DFT results

Q: What does GGA-PBEsol give for a 2D sheet of MnI2 (+2% uniaxial strain along the shortest lattice vector, other dimensions fixed) (remark: doubtful)?
A: The orientationally averaged effective hole mass (harmonic average) is 0.600 m_0.

Q: What does GGA-PBEsol give for CsRbSnF6 (space group P-3m1) (100% unlike-species pairs, P-3m1 ordering) (remark: doubtful)?
A: The orientationally averaged effective hole mass (harmonic average) is 7.888 m_0.

Q: What does GGA-PBEsol give for GaAlP2 (space group Pmc21) (+2.4% uniaxial deformation along [001], cell otherwise fixed)?
A: The orientationally averaged effective hole mass (harmonic average) is 0.324 m_0, the E(ε) − E(0) is 6.359 meV/atom and the uniaxial stress σ (positive in tension) is 4.112 GPa.

Task: estimate the optB88-vdW result for SiGe (space group R-3m) (+0.75% biaxial strain in the (0001) plane) (remark: doubtful: the gap is so narrow that the bands may be inverted).
Answer: orientationally averaged effective hole mass (harmonic average) 0.066 m_0

Task: estimate the GGA-PBEsol result for HfSi5N8 (space group R-3m).
Answer: orientationally averaged effective hole mass (harmonic average) 0.601 m_0, Voigt–Reuss–Hill shear modulus 189.9 GPa, Hill-averaged Young's modulus 460.3 GPa, elastic constant C11 556.0 GPa and elastic constant C12 143.4 GPa

Q: What does GGA-PBE give for Pb6HgZnSe8 (space group P2/m) (remark: doubtful)?
A: The orientationally averaged effective hole mass (harmonic average) is 0.497 m_0.

Task: estimate the r²SCAN result for BaSrZr2O6 (space group Imm2) (under 8 GPa) (remark: doubtful).
Answer: orientationally averaged effective hole mass (harmonic average) 2.490 m_0

Q: What does DFT-LDA give for 2H-WS2 (space group P63/mmc)?
A: The orientationally averaged effective hole mass (harmonic average) is 0.685 m_0.
When WS2 (single layer, P63/mmc) is measured, the hole mass is 0.39 m_e (monolayer, film, 300 K, parabolic fit of ARPES bands).

Q: What does GGA-PBEsol give for 4H-Si (space group P63/mmc)?
A: The orientationally averaged effective hole mass (harmonic average) is 0.285 m_0.
As measured, Si (phase not stated) has a hole mass of 0.16 m_e (lowest hole mass).

Q: What does GGA-PBE give for In3AlO6 (space group R3) (biaxially strained by -1.6% in the (0001) plane) (remark: doubtful)?
A: The orientationally averaged effective hole mass (harmonic average) is 2.687 m_0.

Task: estimate the GGA-PBE result for ScYO3 (space group R-3c).
Answer: orientationally averaged effective hole mass (harmonic average) 0.838 m_0

Task: estimate the GGA-PBE result for MnMgOS (space group Cm) (remark: doubtful).
Answer: orientationally averaged effective hole mass (harmonic average) 1.421 m_0